PBEsol predicts that cubic lithium sulfide has a theoretical Eg of 3.20 eV.
PBEsol+D3 predicts that cubic antiperovskite Ca3GeO [Pm-3m] has a theoretical Eg of 0.00 eV. In experiments on Ca3GeO (Imma), the band gap is 0.8 eV (powder, diffuse reflectance).
PBE+D3(BJ) predicts that GdYBr6 [No. 5] has a theoretical Eg of 2.11 eV.
PBEsol predicts that Cs2NaTaS4 [No. 70] has a theoretical Eg of 2.76 eV.